* Rb₂LiCdF₆ (space group Fm3̄m), (001) biaxial strain, ε = -0.5%: optB88-vdW V/N 15 Å³/atom
* FeCu2Al4 (space group R3m), R3m order with 75% unlike pairs: PET-OMat-S (machine-learned potential) V/N 14 Å³/atom
* tetragonal VIr: MACE-MPA-0 (machine-learned potential) V/N 14 Å³/atom; vs expt.: volume 14.00 Å³/atom (diffraction)
* Ba2Li6In (space group P-3m1), +3% uniaxial strain along [0001]: HISS V/N 30 Å³/atom
* Hf₆ZnBi₂ (space group P6̄2m): DFT-PBEsol V/N 21 Å³/atom
* Rh5RuAl6 (space group Cmmm): vdW-DF3-opt1 V/N 13 Å³/atom
* ScPt₂Au (space group P4/mmm): vdW-DF3-opt2 V/N 16 Å³/atom
* Cu3Au-type Pt₃In, uniaxial strain ε = -1.6% along [110]: PET-OMAD-S (machine-learned potential) V/N 16 Å³/atom; vs expt.: unstrained Pt3In (Pm-3m): volume 15.86 Å³/atom (diffraction)
* BePbSn2As4 (space group I-4): DFT (r2SCAN) V/N 27 Å³/atom
* CaAuZn₃ (space group I4mm): vdW-DF3-opt2 V/N 19 Å³/atom
* Zr4Ti2WBi (space group Amm2): DFT-PBEsol V/N 20 Å³/atom
* AgInSn (space group C2/m): DFT-PBEsol V/N 24 Å³/atom